First-principles data

## PbSn<sub>5</sub>As<sub>6</sub> in Cm
rVV10 results
volume: 29.6 Å³/atom

## AgCdAsS4 in I-4
r²SCAN results
volume: 23.1 Å³/atom

## GaCl<sub>2</sub>I in P-1
LDA results
volume: 29.3 Å³/atom

## 1T-niobium diselenide, under 8 GPa
GFN1-xTB (tight binding) results
volume: 15.7 Å³/atom
lab value: NbSe2 (P-6m2) at ambient pressure: volume 22.24 Å³/atom (diffraction)

## Ge<sub>3</sub>Si<sub>5</sub> in R3m, ε_[0001] = -1.6%, uniaxial
HSE results
volume: 20.9 Å³/atom

## Au3Ag4 in Immm, +2.4% uniaxial strain along [010]
EAM (force field) results
volume: 16.9 Å³/atom

## Sn<sub>5</sub>SSe<sub>3</sub>Te in R3m
r²SCAN results
volume: 28.2 Å³/atom

## Pb<sub>2</sub>Ba in P-3m1
HISS results
volume: 37.6 Å³/atom

## LaCaTeSe in R3m
PET-OMat-S (machine-learned potential) results
volume: 30.2 Å³/atom

## LiNb<sub>3</sub>O<sub>8</sub> (lithium triniobate) in C2/c
HSE results
volume: 11.5 Å³/atom
lab value: LiNb3O8 (P21/c): volume 11.40 Å³/atom (diffraction)

## Nb3Se2Te4 in P3m1, at 2 GPa
rev-vdW-DF2 results
volume: 25.5 Å³/atom

## AgBaSb in P6<sub>3</sub>/mmc
PBEsol+D3(BJ) results
volume: 28.8 Å³/atom
lab value: volume 30.99 Å³/atom (diffraction)

## Au7Sn in Fm-3m
rVV10 results
volume: 19.4 Å³/atom

## Bi<sub>3</sub>Zr<sub>4</sub>AsSe<sub>4</sub> in Cm
r²SCAN results
volume: 23.9 Å³/atom

## GaAuPd<sub>4</sub>P in P4/mmm
r2SCAN+D3(BJ) results
volume: 15.0 Å³/atom

## As<sub>4</sub>Se<sub>5</sub> in P2<sub>1</sub>/m
LDA results
volume: 25.1 Å³/atom